Calculated properties

GGA-PBEsol gives MgZnTe2 (#115) an atomic volume of 30.5 Å³ per atom.

BEEF-vdW gives WMo2O8 (#164) (-3% (0001) biaxial strain) a DOS within ~0.4 eV of EF of 0.258 states/eV per atom.

HSE gives CuBi2VO6 (#12) (remark: doubtful: a missing or small moment may come from starting with too little spin, or none) a theoretical Eg^dir of 0.976 eV.

r²SCAN predicts that Ca2MgNAs (P4/mmm) (on the lattice of Ca2MgNSb) (remark: without LO-TO splitting) has a highest optical phonon frequency at Γ of 445 1/cm.

r²SCAN+rVV10 predicts that ScGaAl3As5 (#44) has a hole eff. mass (directional harmonic avg.) of 0.494 m0.

GGA-PBEsol predicts that Ti4PtZn (#123) has an atomic volume of 15.6 Å³ per atom.

DFT-LDA gives TaWS3Te (#156) (+3% [1-100] uniaxial strain, lateral dimensions fixed) a DOS within ~0.2 eV of EF of 0.444 states/eV per atom.

HSE gives NiMoF6 (R-3) a lattice constant a of 5.208 Å, a lattice parameter c of 13.90 Å, a theoretical density of 4.097 g/cm³ and an average nearest-neighbour interatomic distance of 1.958 Å.

HSE gives Cu2ZnPbSe4 (#82) an atomic volume of 24.1 Å³ per atom.

GGA-PBEsol predicts that AuAg4Sn (#12) has a min. optical phonon freq. at Γ (imag. as negative) of 58.55 1/cm.

r²SCAN+rVV10 predicts that CaTlSCl (R3m) has a min. optical phonon freq. at Γ (imag. as negative) of 61.93 1/cm.

PET-OMat-S (machine-learned potential) gives YGa2Si2 (P-3m1) a formation energy from the elements of -0.31 eV per atom.

HSE gives Pd2Tl3 (#164) (remark: without LO-TO splitting) a highest optical phonon frequency at Γ of 145 1/cm.

HSE predicts that BaCd2PtSi (#107) has a DOS within ~0.2 eV of EF of 0.327 states/eV per atom.

r²SCAN+D3(BJ) predicts that stibnite-type bismuth sulphide has a lattice constant a of 11.36 Å, a cell parameter along the b axis of 3.982 Å, a lattice parameter c of 11.07 Å, a theoretical density of 6.822 g/cm³, an average nearest-neighbour interatomic distance of 2.653 Å and a mean nearest-neighbour (NN) separation for sulfur of 2.662 Å. Measurements on it find a = 11.322 Å (powder X-ray diffraction, on the paper's own axes) and a density of 6.8 g/cm³ (bismuthinite, specific gravity of mineral).

HISS+SOC predicts that Mg4SnSe2Te3 (#160) has a theoretical Eg^dir of 1.722 eV.